DFT results

When ordered NiSi0.25Ge0.75 [Pm] ((100) in-plane biaxial strain of -0.8%) is calculated with LDA, the average DOS within approximately ±0.2 eV of the Fermi level is 0.284 states/eV per atom, the strain energy is 0.810 meV/atom and the mean in-plane stress σ∥ (positive = tensile) is -1.379 GPa. We ran PBE+D3(BJ) on ordered Sn1.5Ge0.5SiN4 [Pm] (+1.6% biaxial (010) strain at constant perpendicular cell length) and found that its strain energy is 7.132 meV/atom and its mean in-plane stress σ∥ (positive = tensile) is 4.904 GPa. We ran PBEsol on HfCo6Ge4Si2 [P-6m2] (+2% biaxial strain in the (11-20) plane) and found that its cell volume per atom is 12.7 A^3/atom. We ran SCAN on LiV2O4 spinel (-4.5% strain along [001], no Poisson relaxation) and found that its average DOS within approximately ±0.4 eV of the Fermi level is 0.279 states/eV per atom, its spin polarization around the Fermi energy is 87.52 % and its largest single-site spin moment (m_max) is 1.388 μB. We ran PBE on V2O5 (vanadium pentoxide) [I4/mmm] (under 5 GPa) and found that its cell volume per atom is 15.0 A^3/atom. In the lab, V2O5 (Pmmn) at ambient pressure shows a volume of 12.91 Å³/atom (diffraction). When ordered CdS0.5Se0.5 [P3m1] is calculated with TASK, the calculated minimum direct band gap is 2.118 eV. When Y3Sc4InN8 [Pm] (under 1.5 GPa) is calculated with PBEsol, the calculated bandgap is 0.43 eV. We ran WC on Hf6O [P-31m] and found that its cell volume per atom is 19.0 A^3/atom.